Computed values

crystal	space group	functional	remark	formation enthalpy [eV/atom]	lab value
hexagonal C2 Si1 V3	#194	PET-MAD-S 1.6 (machine-learned potential)	-	-0.61	-
tetragonal C1 Ge2 Si3	#119	r2SCAN+rVV10+SOC	-	0.27	-
trigonal As2 Cu2 Hf1	#164	r2SCAN+D3(BJ)+SOC	-	-0.50	-
tetragonal Pb1 S2	#140	HSE06 hybrid DFT	-	-0.32	-
ScSe	P63/mmc	DFT-LDA	-	-1.75	-
NaAg3Br3I	P4/mmm	r2SCAN meta-GGA	-	-0.82	-
TiCu4	I4/m	PET-OMat-S (machine-learned potential)	-	-0.07	TiCu4 (Pnma): formation enthalpy -27.65 kJ/mol (calorimetry)
triclinic Al1 As2 Ga4 N3	#1	HSE06 hybrid DFT	doubtful: it includes the strain energy of another functional's geometry	-0.42	-
orthorhombic Pd2 Zr1	#70	HSE06 hybrid DFT	doubtful: it includes the strain energy of another functional's geometry	-0.95	-
La2YRh3C6	C2	SG4	doubtful: it includes the strain energy of another functional's geometry	-0.31	-
tetragonal Au1 Cl2 Cs3	#139	WC	doubtful: it includes the strain energy of another functional's geometry	-1.39	-
tetragonal Ag1 Hg1 Li1 S4 Si1	#82	AM05	doubtful: it includes the strain energy of another functional's geometry	-0.56	-
tetragonal Al2 S2 Te1	#109	DFT (PBEsol)	-	-0.86	-
tetragonal Br1 Cd1 Cl2 K1	#123	PET-MAD-S 1.6 (machine-learned potential)	-	-1.63	-
tetragonal As4 Cd1 In2 Si1	#121	HSE06 hybrid DFT	-	-0.28	-
Cs3AuI2	I4/mmm	DFT (PBEsol)	-	-1.17	-
SrPt3In2	P6/mmm	mBEEF	-	-0.75	-
Sr2ZnAl3	Cm	vdW-DF-cx	doubtful: it includes the strain energy of another functional's geometry	-0.33	-
orthorhombic C3 Si2 Ti1	#25	DFT-LDA	doubtful: it includes the strain energy of another functional's geometry	-0.09	-
Pb6SSe4Te	P3m1	r2SCAN meta-GGA	-	-0.65	-
orthorhombic C1 Ge3 Si2	#44	DFT (PBEsol)	-	0.30	-
orthorhombic Al1 As5 Ga2 In2	#44	PET-OMAD-S (machine-learned potential)	-	-0.28	-
tetragonal In1 Ni2 Zn1	#123	DFT (PBEsol)	-	-0.16	-
trigonal Ag2 Na1 Rb1 Se2	#164	r2SCAN meta-GGA	-	-0.77	-
monoclinic Au1 Na1 Pb1 Te2	#13	PET-MAD-S 1.6 (machine-learned potential)	-	-0.57	-
monoclinic Cd2 Cl2 P1	#12	MS0	-	-0.71	-
cubic Mg1 O1 Y3	#221	HSE06 hybrid DFT	doubtful: it includes the strain energy of another functional's geometry	-1.27	-
orthorhombic B1 Ga3 P3 Sb1	#38	r2SCAN meta-GGA	-	-0.28	-
rhombohedral As2 Ga2 In3 Sb3	#160	r2SCAN+SOC	-	-0.28	-
VPt2Al	Fm-3m	r2SCAN meta-GGA	-	-0.73	-
Cs2ThCl4IBr	Cm	DFT (PBEsol)	-	-2.08	-
orthorhombic Au3 S2 Te2 V1	#35	DFT (PBEsol)	-	-0.22	-